DFT results

| Formula | Space group | Case | Method | Remark | Result | experiment |
|---|---|---|---|---|---|---|
| L12 Cu3Al | Pm-3m | - | EAM (force field) | - | average volume per atom 13 Å³ per atom | - |
| Cd2Sn2SiO8 | C2/m | - | vdW-DF3-opt1 | - | theoretical minimum direct band gap 1.006 eV | - |
| InCuTiCl6 | P312 | - | TASK | - | theoretical VBM–CBM gap 0.3 eV | - |
| intermetallic LaAu3Al2 | P6/mmm | - | vdW-DF-cx | - | DOS within ~0.2 eV of E_F 0.516 states/eV per atom; Voigt–Reuss–Hill shear modulus 43.59 GPa; Young's modulus E in the Hill approximation 115.6 GPa; elastic constant C11 154.4 GPa; elastic constant C12 76.98 GPa; elastic constant C13 88.42 GPa | - |
| Pb4Si3 (lead silicide) | R3m | - | r2SCAN meta-GGA | - | heat of formation 0.4 eV/atom | - |
| ZrPt3S8 (zirconium platinum sulfide) | P-3m1 | on the lattice of TiPt3S8 | rev-vdW-DF2 | - | theoretical VBM–CBM gap 0.0 eV | - |
| intermetallic Cu7Pb | I4/mmm | on the lattice of Fe7Pb | EAM (force field) | - | Poisson's ratio (Hill) 0.450; speed of sound (longitudinal, polycrystalline) 3.974 km/s; transverse elastic wave velocity in the polycrystal 1.197 km/s; elastic Debye temperature θ_D 169.4 K | - |
| Ti3VN4 (titanium vanadium nitride) | Cmmm | - | DFT-LDA | - | DOS within ~0.2 eV of E_F 0.492 states/eV per atom | - |
| TaW4MoN6 (tantalum tungsten molybdenum nitride) | P-6m2 | - | MACE-MPA-0 (machine-learned potential) | - | heat of formation -0.4 eV/atom | - |
| TaS2 (tantalum sulfide) | Fmm2 | started as Cmm2 | LDA+SOC | - | DOS within ~0.4 eV of E_F 0.620 states/eV per atom; energy relative to the Fmm2 phase -0.10 meV per atom | - |
| Ni3Ir2Co5 | P3m1 | on the lattice of Ru3Ir2Co5 | r2SCAN meta-GGA | - | DOS within ~0.2 eV of E_F 0.929 states/eV per atom; spin polarization near E_F -64.84 %; highest spin moment of any atom 2.107 Bohr magnetons | - |
| V5PtC2 (vanadium platinum carbide) | Immm | - | r2SCAN meta-GGA | - | heat of formation -0.5 eV/atom | - |
| rokühnite (H4FeO2Cl2) | - | +3% uniaxial strain along [001] | vdW-DF-cx | - | net spin moment 0.4 Bohr magnetons per atom | unstrained H4FeO2Cl2 (C2/m): saturation moment per atom = 0.4722 μB (in a saturating field, 4 K, static-field magnetization) |
| Sn2TiS3Te3 | P3m1 | - | r2SCAN+rVV10 | doubtful | DOS within ~0.2 eV of E_F 0.307 states/eV per atom | - |
| KIrTe2 (potassium iridium telluride) | P-3m1 | - | r2SCAN meta-GGA | - | elastic Debye temperature θ_D 223.4 K | - |
| 2H-VTe2 | P63/mmc | - | r2SCAN+rVV10 | - | ρ_calc 6.472 g/cm3; mean distance to the closest neighbouring atom 2.709 angstrom; a 3.609 angstrom; length of lattice vector c 13.93 angstrom; minimum distance from V to any other atom 2.709 angstrom | - |